Computed values

| Crystal | Symmetry | Case | Theory | Remark | Result | observed |
|---|---|---|---|---|---|---|
| BaLa2FeS5 | I4/mcm, #140 | non-spin-polarized | DFT-PBEsol | - | volume 22.2 Å³/atom | - |
| NaMgSb | P4/nmm | -1% uniaxial strain along [110] | DFT-PBEsol | without LO-TO splitting | highest zone-center phonon frequency 281 cm-1 | - |
| Rh2MnIn | P4/mmm | spins up-up-down | PBEsol+SOC | - | largest spin moment on one atom 3.589 μB; largest orbital moment on one atom, in size 0.023 μB; energy relative to the parallel start 30.68 meV per Mn atom | - |
| BaYCu2Pb2 | P-3m1, #164 | - | PET-MAD-S 1.6 (machine-learned potential) | - | formation energy -0.47 eV/atom | - |
| TaCu | Cmcm | - | DFT-PBEsol | - | formation energy 0.10 eV/atom | - |
| L21 MnFe2Si | - | biaxially strained by -2% in the (001) plane | CHGNet 0.3.0 (machine-learned potential) | - | volume 10.9 Å³/atom | unstrained MnFe2Si (Fm-3m): volume 10.92 Å³/atom (diffraction) |
| ZrCrSi4C6 | Pmm2, #25 | - | r2SCAN+SOC | - | density of states within about 0.4 eV of the Fermi level 0.145 states/eV per atom; largest spin moment on one atom 2.111 μB; largest orbital moment on one atom, in size 0.016 μB | - |
| EuSrTi2O6 | I-42m, #121 | +1.5% (001) biaxial strain, out-of-plane dimension fixed | DFT-PBEsol | - | net magnetic moment 0.68 μB/atom | - |
| YSc3In2N6 | Amm2, #38 | biaxially strained by -3.6% in the (001) plane | DFT-PBEsol | doubtful | mean electron effective mass 0.30 m_e | - |
| NaGaCl3Br | P1 | - | optB86b-vdW | - | calculated band gap 3.77 eV | - |
| MoCr8 | I4/mmm, #139 | - | TPSS | - | density of states within about 0.2 eV of the Fermi level 0.679 states/eV per atom | - |
| Al5As4Sb | Imm2 | +2.4% biaxial strain in the (001) plane | PET-MAD-S 1.6 (machine-learned potential) | - | volume 24.7 Å³/atom | - |
| SrCuV2F11 | I4/m | - | DFT-r2SCAN | - | largest spin moment on one atom 1.250 μB | - |
| FeNi2Ga | P4/mmm | - | DFT (LDA) | - | orbital moment of the most magnetic element 0.085 μB | - |
| CeS2 | P4/nmm, #129 | - | HISS | - | calculated band gap 0.00 eV | - |
| InGaAl5Sb7 | R3m, #160 | - | PET-OMAD-S (machine-learned potential) | - | lowest optical phonon at the zone centre (negative if imaginary) 25.17 cm⁻¹ | - |